When Hg₂SnGeAs₄ in I4̄2m, No. 121 is calculated with DFT-LDA, the electronic density of states near the Fermi level (within about 0.4 eV) is 0.190 states/eV per atom and the highest phonon frequency at q = 0 for the cell used in the calculation is 254.3 1/cm.
We ran GGA-PBEsol on Ta3NbMo3Pt in Pmmm and found that its electronic density of states near the Fermi level (within about 0.4 eV) is 0.636 states/eV per atom, its Voigt–Reuss–Hill shear modulus is 95.01 GPa, its Young's modulus (Voigt–Reuss–Hill average) is 252.7 GPa, its highest phonon frequency at q = 0 for the cell used in the calculation is 258.2 1/cm, its energy relative to the composition-weighted average of Nb₄Mo₃Pt and Ta₄Mo₃Pt in their Pmmm forms is 2.164 meV atom⁻¹ and its ν_VRH is 0.330.
We ran LAK on Y₄CSeS₂ in P2/m, No. 10 (remark: doubtful: it includes the strain energy of another functional's geometry) and found that its heat of formation is -1.77 eV per atom.
When TiGa2Al in I4/mmm is calculated with TM, the V/N is 15.1 Å^3/atom.
We ran HSE on InGa₂P₃ in I4̄m2, No. 119 (biaxially strained by +2.4% in the (001) plane) and found that its V/N is 22.6 Å^3/atom.
We ran r²SCAN on MgBeZn₂S₄ in P3m1, No. 156 and found that its heat of formation is -1.16 eV per atom.
We ran r²SCAN on Mg₂La₂Pd in I4/mmm, No. 139 (biaxially strained by +1.5% in the (001) plane) (remark: without LO-TO splitting) and found that its top zone-centre optical mode is 210 1/cm.
When Nb₃Ru in Fm3̄m, No. 225 (10 GPa) is calculated with GGA-PBEsol, the V/N is 15.6 Å^3/atom.
When Ni₃AgAu₂In₆ in R3̄, No. 148 (ε_biax = +4.5% in the (0001) plane, all other strains zero) is calculated with PET-MAD-S 1.6 (machine-learned potential) (remark: without LO-TO splitting), the top zone-centre optical mode is 197 1/cm.
We ran r2SCAN+SOC on TaVCu₆Zn₄ in I4/mmm, No. 139 (5 GPa) and found that its electronic density of states near the Fermi level (within about 0.4 eV) is 0.461 states/eV per atom.
When MoRuAl in I4mm is calculated with DFT-LDA, the electronic density of states near the Fermi level (within about 0.2 eV) is 0.510 states/eV per atom and the mean Fermi speed is 4.449 10⁵ m/s.
In experiments on Ca3SiO (Pnma), the band gap is 0.87 eV (powder, diffuse reflectance). When Ca₃SiO in Pm3̄m, No. 221 is calculated with DFT-LDA, the theoretical E_gap is 0.00 eV.
In experiments on unstrained NbAs2 (C2/m), the band gap is 0 eV (a metal, no gap). We ran r²SCAN on NbAs₂ in C2/m, No. 12 (biaxially strained by -3% in the (100) plane) and found that its theoretical E_gap is 0.00 eV.
When AlCo6P4 in P-6m2 is calculated with GGA-PBEsol, the electronic density of states near the Fermi level (within about 0.4 eV) is 0.587 states/eV per atom, the Voigt–Reuss–Hill shear modulus is 90.68 GPa, the Young's modulus (Voigt–Reuss–Hill average) is 241.2 GPa, the stiffness matrix element C11 is 383.0 GPa, the stiffness matrix element C12 is 151.5 GPa and the stiffness matrix element C13 is 185.6 GPa.
When Pb₅SnTe₆ in C2/m, No. 12 is calculated with PET-MAD-S 1.6 (machine-learned potential), the Voigt–Reuss–Hill shear modulus is 20.26 GPa, the Young's modulus (Voigt–Reuss–Hill average) is 51.70 GPa, the ν_VRH is 0.276, the v_L (polycrystal) is 2.924 km/s, the polycrystalline transverse sound velocity is 1.627 km/s and the Debye temperature (elastic) is 165.4 K.
When SrAg₂PbS₄ in I4̄2m, No. 121 ([100] axis strained uniaxially by +0.75%) is calculated with GGA-PBEsol, the V/N is 22.8 Å^3/atom.
We ran HSE on Ba₂ZnF₆ in P3̄m1, No. 164 ([0001] axis strained uniaxially by +0.75%) and found that its theoretical smallest direct gap is 8.321 eV.
We ran HSE12s on Ag₂CdGeS₃Se in Cm, No. 8 and found that its lowest zone-center optical phonon frequency (negative if imaginary) is 41.23 1/cm.
When Cd3In2GaP3Se3 in Cm (+1.6% biaxial strain in the (010) plane) is calculated with r2SCAN+D3(BJ), the theoretical smallest direct gap is 0.804 eV.
We ran HSE on Ba2CaAl in P4/mmm (on the lattice of Sr2CaAl) (remark: doubtful) and found that its mean Fermi speed is 3.678 10⁵ m/s.
When Mg₂Hf₂Ti in I4/mmm, No. 139 is calculated with WC, the electronic density of states near the Fermi level (within about 0.2 eV) is 0.699 states/eV per atom.
We ran GGA-PBEsol on Ga4N3P in I-42m and found that its theoretical E_gap is 0.72 eV.
We ran GGA-PBEsol on ordered PbSe₀.₈Te₀.₂ in R3̄m, No. 166 (biaxially strained by -2% in the (0001) plane) (remark: without LO-TO splitting) and found that its top zone-centre optical mode is 150 1/cm.
We ran GGA-PBEsol on Ga₄Al₃P₇ in R3m, No. 160 and found that its harmonic mean of the directional hole effective masses is 0.296 m_e, its Voigt–Reuss–Hill shear modulus is 49.67 GPa, its Young's modulus (Voigt–Reuss–Hill average) is 124.9 GPa, its stiffness matrix element C11 is 161.1 GPa and its stiffness matrix element C12 is 52.95 GPa.